Computed values

crystal  space group  case  theory  result  observed
D019 Ti<sub>3</sub>Sn  P6<sub>3</sub>/mmc, hexagonal  under uniaxial strain of -0.75% in the [0001] direction  r²SCAN  cell length a 5.902 Å; unit-cell edge length c 4.717 Å; crystal density 6.122 g/cm³; average nearest-neighbor distance 2.903 Å; min. Ti–1NN distance 2.896 Å; largest Ti–ligand distance in the first coordination shell 2.990 Å  unstrained Ti3Sn (P63/mmc): density = 6 g/cm³; unstrained Ti3Sn (hexagonal D0_19, P63/mmc): a = 5.916, c = 4.764 Å (literature value)
hexagonal Ti<sub>3</sub>Pd<sub>3</sub>Si<sub>2</sub>Ge  P-6, hexagonal  -  r²SCAN  cell length a 6.488 Å; unit-cell edge length c 3.709 Å; crystal density 7.266 g/cm³; average nearest-neighbor distance 2.521 Å  -
cubic Kr  Fm-3m, cubic  -  HSE06+D3  cell length a 6.070 Å; crystal density 2.489 g/cm³; average nearest-neighbor distance 4.292 Å  a = 5.721 Å (fcc); Kr (solid, Fm-3m): density = 3.09 g/cm³ (solidified gas)
L10 TiIr  -  under uniaxial strain of +1.6% in the [110] direction  r²SCAN  cell length a 2.932 Å; unit-cell edge length c 3.474 Å; crystal density 13.35 g/cm³; average nearest-neighbor distance 2.686 Å; min. Ti–1NN distance 2.686 Å; largest Ti–ligand distance in the first coordination shell 2.932 Å  unstrained TiIr (P4/mmm): a = 2.948, c = 3.499 Å (diffraction)
monoclinic Ba<sub>3</sub>Ag<sub>3</sub>AuIn<sub>2</sub>  Cm, monoclinic  -  r²SCAN  cell length a 12.21 Å; lattice parameter b 4.985 Å; unit-cell edge length c 9.587 Å; crystal density 7.082 g/cm³; average nearest-neighbor distance 3.041 Å; lattice angle β of the conventional cell 110.9 degrees  -
Ti<sub>2</sub>Cr<sub>2</sub>AlC<sub>3</sub> MAX phase  -  -  GGA-PBEsol  cell length a 2.933 Å; unit-cell edge length c 22.54 Å; crystal density 5.196 g/cm³; average nearest-neighbor distance 2.100 Å  -
monoclinic Pt<sub>3</sub>TiTeSe<sub>7</sub>  Cm, monoclinic  -  r2SCAN+D3(BJ)  cell length a 11.62 Å; lattice parameter b 7.389 Å; unit-cell edge length c 8.437 Å; crystal density 8.046 g/cm³; average nearest-neighbor distance 2.496 Å; lattice angle β of the conventional cell 131.5 degrees  -
monoclinic NbPt<sub>2</sub>Se<sub>4</sub>Te<sub>2</sub>  Cm, monoclinic  under uniaxial strain of +0.5% in the [010] direction  r2SCAN+rVV10  cell length a 19.10 Å; lattice parameter b 3.722 Å; unit-cell edge length c 6.032 Å; crystal density 8.169 g/cm³; average nearest-neighbor distance 2.549 Å; min. Se–1NN distance 2.444 Å  -
tetragonal InBi  P4/nmm, tetragonal  under uniaxial strain of -1% in the [110] direction  r²SCAN  cell length a 4.849 Å; unit-cell edge length c 5.364 Å; crystal density 8.528 g/cm³; average nearest-neighbor distance 3.084 Å; min. Bi–1NN distance 3.084 Å; largest Bi–ligand distance in the first coordination shell 3.084 Å  unstrained InBi (P4/nmm): a = 5.015, c = 4.781 Å
monoclinic OsSe<sub>2</sub>Br<sub>12</sub>  C2/m, monoclinic  -  r2SCAN+rVV10  cell length a 14.02 Å; lattice parameter b 11.11 Å; unit-cell edge length c 6.432 Å; crystal density 4.747 g/cm³; average nearest-neighbor distance 2.424 Å; lattice angle β of the conventional cell 114.1 degrees  a = 14.046, b = 11.054, c = 6.503 Å (X-ray powder diffraction, on the paper's own axes)
Y2Pd3ZnSi4  P-4m2  +2% biaxial strain in the (001) plane  r²SCAN  cell length a 4.170 Å; unit-cell edge length c 9.966 Å; crystal density 6.466 g/cm³; average nearest-neighbor distance 2.569 Å; min. Y–1NN distance 3.159 Å; largest Y–ligand distance in the first coordination shell 3.270 Å  -
orthorhombic Cu<sub>2</sub>ZnSiSe<sub>4</sub>  Pmn2<sub>1</sub>, orthorhombic  -  r²SCAN  cell length a 7.742 Å; lattice parameter b 6.771 Å; unit-cell edge length c 6.452 Å; crystal density 5.268 g/cm³; average nearest-neighbor distance 2.341 Å  a = 7.83, b = 6.737, c = 6.449 Å (295 K, X-ray powder diffraction, on the paper's own axes), density = 5.22 g/cm³ (orthorhombic)